First-principles data

When Zn₂Ag₉K in I4₁/amd, #141 is calculated with r²SCAN, the volume is 19.1 Å³ per atom.
When In₂PbO₅ in Cmcm, #63 is calculated with r2SCAN+rVV10, the volume is 14.9 Å³ per atom.
When LiGaH4 in Cmcm is calculated with r²SCAN, the volume is 11.2 Å³ per atom.
We ran r2SCAN+U on CoNiLa₂O₆ in P2₁/c, #14 and found that its volume is 11.5 Å³ per atom.
When NiTeO₃ in Pnma, #62 is calculated with r2SCAN+U, the volume is 11.7 Å³ per atom.
When zircon-type YAsO₄ in I4₁/amd, #141 is calculated with r²SCAN, the volume is 13.1 Å³ per atom. Experiment gives it a volume of 12.40 Å³/atom (diffraction).
When Al₂InSb₃ in Cc, #9 is calculated with r2SCAN+rVV10, the volume is 30.8 Å³ per atom.
When Sn₄Fe₂LiNaO₁₂ in C2, #5 is calculated with HSE, the volume is 13.3 Å³ per atom.
When TeSe₂ in C2, #5 is calculated with r2SCAN+rVV10, the volume is 28.8 Å³ per atom.
When Sb₂Se₂S in R3̄m, #166 is calculated with r2SCAN+rVV10, the volume is 26.2 Å³ per atom.
When Ta₂CrS₆ in C2/m, #12 is calculated with r²SCAN, the volume is 20.9 Å³ per atom.
We ran r²SCAN on ZrSrF₆ in Cmme, #67 and found that its volume is 13.8 Å³ per atom.
When LiMgN in Pnma is calculated with r2SCAN+rVV10, the volume is 10.3 Å³ per atom.
We ran r2SCAN+rVV10 on CdP₂ in Pna2₁, #33 and found that its volume is 23.1 Å³ per atom. When it is measured, the volume is 23.07 Å³/atom (diffraction).
When SrAl2Se4 in C2/c is calculated with r²SCAN, the volume is 27.9 Å³ per atom.
When CdHgTeS in R3m, #160 is calculated with r2SCAN+rVV10, the volume is 29.7 Å³ per atom.
When Zr₃CrS₆ in R3̄, #148 is calculated with r²SCAN, the volume is 20.5 Å³ per atom.
When GdLaO₂ in I4₁/amd, #141 is calculated with r²SCAN, the volume is 15.8 Å³ per atom.
We ran r2SCAN+rVV10 on β-Co and found that its volume is 10.7 Å³ per atom. Experimentally, it has a volume of 11.13 Å³/atom (diffraction).
When AgTaF6 in R-3 is calculated with r2SCAN+rVV10, the volume is 15.2 Å³ per atom. As measured, AgTaF6 (P42/mcm) has a volume of 14.98 Å³/atom (diffraction).
We ran r2SCAN+rVV10 on SnAsSe in C2/m, #12 and found that its volume is 28.1 Å³ per atom.
When CoFe₂B₂ in P4/mbm, #127 is calculated with r²SCAN, the volume is 8.7 Å³ per atom.
When Al₄Mn in I4/m, #87 is calculated with r²SCAN, the volume is 14.8 Å³ per atom.
We ran r²SCAN on L12 Mn3Ir in Pm-3m and found that its volume is 13.9 Å³ per atom.